{"formula": "CaBe2Ge2-type NdNi2As2", "xc": "PBEsol", "formation enthalpy [eV/atom]": -0.9}
{"formula": "LaAl3Ge", "sg": "I4mm", "xc": "PBE", "calculated band gap [eV]": 0.0}
{"formula": "Co1 Si1 Th1", "sg": "P4/nmm, tetragonal", "xc": "r²SCAN+rVV10", "maximum atomic magnetic moment μ_max [μB]": 1.01, "magnetic polarization J [T]": 0.25, "magnitude of the spin polarization at the Fermi level [%]": 76, "energy by which FM order is favored over the best competing order [meV per magnetic atom]": 68.1}
{"formula": "Si: the Si(001) surface with 1 Cl, 1 P, 1 Si and 2 H added, structure f168bb", "xc": "Our DFT code (PBEsol)", "energy change from the start [eV]": -2.98}
{"formula": "YPd2Sb", "sg": "Fm-3m", "xc": "r2SCAN", "calculated band gap [eV]": 0.0}
{"formula": "cation-first MgZn3Se3Te/In2PAs heterojunction with As–Be pairs at −0.3% substrate strain", "xc": "HSE06 with PBE spin-orbit shift and PBE potential alignment", "remark": "positive if it keeps its carrier in the second material", "conduction-band offset ΔEc [eV]": 0.283}
{"formula": "1T-HfTe2", "xc": "r²SCAN+rVV10", "energy cost of exfoliation per unit area (ΔE_exf) [meV Å⁻²]": 19.9}
{"formula": "Nb2 Tc1 W1", "sg": "Fm-3m, cubic", "case": "(110) surface plane", "xc": "r²SCAN+rVV10", "electron work function [eV]": 4.6}
{"formula": "Mo1 Na1 O6 V1", "sg": "Cm, monoclinic", "xc": "r²SCAN+U", "V/N [Å3/atom]": 13}
{"formula": "tetrakis(dimethylamido)titanium(IV) at 250 °C", "xc": "B3LYP-D3(BJ)", "reaction energy (oxide surface) [eV]": -1.09}
{"formula": "500 °C-grown ZnTe + 10% CdTe alloy (anion share 0.4, As dopant at 10^18.2 atoms/cm³)", "xc": "Our DFT code (r²SCAN)", "remark": "an upper limit", "log10(compensating charge concentration [cm^-3])": 12}
{"formula": "Ag2MoO4", "sg": "Fd-3m", "xc": "HSE06", "calculated direct gap Eg^dir [eV]": 3.59, "lab value": "optical gap 3.38 eV (the highest of five samples, the lowest being 3.30 eV, at an unstated temperature, by diffuse reflectance, on a powder)"}
{"formula": "β-BeO", "xc": "HSE06", "calculated band gap [eV]": 9.2, "lab value": "BeO (P63mc): band gap 10.5 eV"}
{"formula": "Bi1 S3 Tm1", "sg": "R-3, rhombohedral", "xc": "r2SCAN", "remark": "4f moments left out", "magnetic moment [μB/atom]": 0.0}
{"formula": "MoSe2, doped with 10^20.67 cm⁻³ Nb, grown at 1100 °C with anion share 0.7", "xc": "Our DFT code (r²SCAN)", "log10 p (cm^-3)": 20.67, "acceptor level measured from the valence-band edge [eV]": 0.0840, "log10 of the solid solubility limit in atoms/cm³": 21.01, "chemical potential excess over saturation [eV]": -0.233}
{"formula": "Ra2ZnMoO6", "sg": "Fm-3m", "xc": "r2SCAN", "volumetric mass density [g/cm3]": 8.45, "formation energy with respect to competing phases [meV atom⁻¹]": 11, "energy of cohesion [eV/atom]": 5.20}
{"formula": "tetragonal MgF2", "xc": "r2SCAN", "formation enthalpy [eV/atom]": -3.8, "lab value": "formation enthalpy -1102 kJ/mol (sellaite, 298.15 K)"}
{"formula": "B2 Co2 Pr1", "sg": "I4/mmm, tetragonal", "xc": "r2SCAN", "volumetric mass density [g/cm3]": 7.23, "formation energy with respect to competing phases [meV atom⁻¹]": -66, "DOS at the Fermi level [per eV per atom]": 0.38}
{"formula": "α-GeSe", "sg": "Pnma", "xc": "HSE06", "calculated band gap [eV]": 0.4, "lab value": "band gap 1.0 eV (single crystal, optical absorption)"}
{"formula": "Cu2 Rb1 Si1", "sg": "R-3m, rhombohedral", "xc": "r²SCAN+rVV10", "V/N [Å3/atom]": 22}
{"formula": "silver-doped SnS with a dopant concentration of 10^19.7 cm⁻³, annealed at 350 °C after growth at 500 °C, an anion share of 1 and a hydrogen partial pressure of 10^−4 bar", "xc": "VASP (PBEsol)", "remark": "hydrogen from H2 or its compound with the anion, whichever gives it the lower chemical potential", "log10 p (cm^-3)": 19.86, "log10(compensating charge concentration [cm^-3])": 15.28, "log10 of the solid solubility limit in atoms/cm³": 19.51, "chemical potential excess over saturation [eV]": 0.0403}
{"formula": "B2 Ba1 Rh2", "sg": "I4/mmm, tetragonal", "case": "(001) surface plane", "xc": "r2SCAN", "surface energy σ [J m⁻²]": 0.9}
{"formula": "Cd3 Cl16 Hg1 Li8", "sg": "P2/m, monoclinic", "xc": "r²SCAN+rVV10", "volumetric mass density [g/cm3]": 3.25, "formation energy with respect to competing phases [meV atom⁻¹]": 10, "energy of cohesion [eV/atom]": 3.14}
{"formula": "Na1 O6 Sb1 Te1", "sg": "Imma, orthorhombic", "xc": "r2SCAN", "V/N [Å3/atom]": 15}
{"formula": "α-La", "case": "(10-12) surface plane", "xc": "PBE", "surface energy σ [J m⁻²]": 0.7}
{"formula": "Ac3 K1 P2 Te2", "sg": "R-3m, rhombohedral", "case": "(0001) surface plane", "xc": "DD-RSH-CAM, with the vacuum from r²SCAN+rVV10", "ionisation energy (DD-RSH-CAM) [eV]": 2.72, "electron affinity χ calculated with DD-RSH-CAM [eV]": 1.48}
{"formula": "Tb2Al3C3H2", "sg": "P63/mmc", "xc": "r2SCAN", "volumetric mass density [g/cm3]": 5.94, "formation energy with respect to competing phases [meV atom⁻¹]": 24, "DOS at the Fermi level [per eV per atom]": 0.15}
{"formula": "CH3 bound to the +1%-strained (111) surface of silicon", "xc": "Our DFT code (LDA)", "remark": "counted from the hydrogen-terminated face", "surface stress change [N/m]": 0.286}
{"formula": "BAs, doped with 10^18.1 cm⁻³ Be, grown at 900 °C with anion share 1", "xc": "HSE (25% exact exchange, 33% in cubic BN)", "acceptor level measured from the valence-band edge [eV]": 0.0488}
{"formula": "Si1 U3", "sg": "Pm-3m, cubic", "case": "(111) surface plane", "xc": "PBE", "electron work function [eV]": 3.4}
{"formula": "F6 Rb1 Sb1", "sg": "R-3, rhombohedral", "xc": "r²SCAN+rVV10", "magnetic moment [μB/atom]": 0.0}
{"formula": "As2 K2 Pd1", "sg": "Cmcm, orthorhombic", "xc": "r²SCAN+rVV10", "magnetic moment [μB/atom]": 0.0}